First-principles data

α-As2Te3, -3% uniaxial strain along [001]
functional: rVV10
cell volume per atom: 30.0 Å³ per atom
experimental value: unstrained As2Te3 (C2/m): volume 28.45 Å³/atom (diffraction)

Hf2CoN (space group Cmcm), -0.8% uniaxial strain along [010]
functional: HSE06
cell volume per atom: 13.7 Å³ per atom

Al3SbTe2 (space group C2/m)
functional: PET-MAD-S 1.6 (machine-learned potential)
cell volume per atom: 24.0 Å³ per atom

B1 TiC
functional: PBEsol
cell volume per atom: 9.9 Å³ per atom
experimental value: volume 10.13 Å³/atom (diffraction)

NiAs-type MgSe (space group P63/mmc), -1.5% biaxial strain in the (0001) plane
functional: HSE06
cell volume per atom: 19.9 Å³ per atom

Li2RaGeSe4 (space group I-42m), +0.8% biaxial strain in the (001) plane
functional: B3PW91
cell volume per atom: 27.3 Å³ per atom

InBAl2Sb4 (space group I-4)
functional: vdW-DF2
cell volume per atom: 30.4 Å³ per atom

LiHfIrSi (space group F-43m)
functional: PBEsol
cell volume per atom: 14.4 Å³ per atom